Simulation summary

DFT-PBE gives CuFeSe₂ (P3m1) (ε_biax = +1.5% in the (0001) plane, all other strains zero) a magnetic moment of 1.0 μB/atom.

DFT (LDA) gives VSnPtSe6 (P3m1) (+1% uniaxial strain along [11-20]) a magnetic moment of 0.1 μB/atom.

PBE+U gives ZnGeCrO₄ (Pnma) a magnetic moment of 0.6 μB/atom.

DFT-PBE gives NbFe₂Al (Fm3̄m) (using the VFe₂Al cell parameters) a magnetic moment of 0.0 μB/atom.

PBE+U predicts that Au₂FeVF₇ (Imma) has a magnetic moment of 0.5 μB/atom.

DFT-PBEsol gives V3As2Se3 (P-62m) (remark: not the ground state) a magnetic moment of 0.4 μB/atom.

DFT-PBEsol gives CoTiF₆ (Fm3̄m) (-1.5% (001) biaxial strain) (remark: not the ground state) a magnetic moment of 0.4 μB/atom.

DFT-PBE gives KRbMn₂F₆ (Fm3̄m) (+0.75% (001) biaxial strain) a magnetic moment of 0.0 μB/atom.

DFT-r2SCAN predicts that BaB2MnO6 (R-3c) has a magnetic moment of 0.3 μB/atom.

DFT-r2SCAN predicts that BiSbV2O8 (Imm2) has a magnetic moment of 0.0 μB/atom.

PBE+U gives Eu₂Y₂Rh₉Ge₅ (R3̄m) a magnetic moment of 0.8 μB/atom.

DFT-PBEsol gives Ti₃Co₃Si₂Ge (P6̄) (ε_biax = +2% in the (0001) plane, all other strains zero) a magnetic moment of 0.1 μB/atom.

revPBE gives Cd₂MnO₄ (Fmmm) a magnetic moment of 0.0 μB/atom.

MS2 gives ReAg₂Cl₆ (R3̄) (-2.4% (0001) biaxial strain) a magnetic moment of 0.3 μB/atom.

DFT-PBE predicts that Sc₂Mn₂Os₃B₄ (Pbam) has a magnetic moment of 0.1 μB/atom.

PW91 gives KCrSe₂ (R3̄m) (ε_biax = +1.5% in the (0001) plane, all other strains zero) a magnetic moment of 0.8 μB/atom. Experiment gives unstrained KCrSe2 (R-3m) a saturation moment per atom of 0.6825 μB (in a saturating field, 2 K, vibrating-sample magnetometry).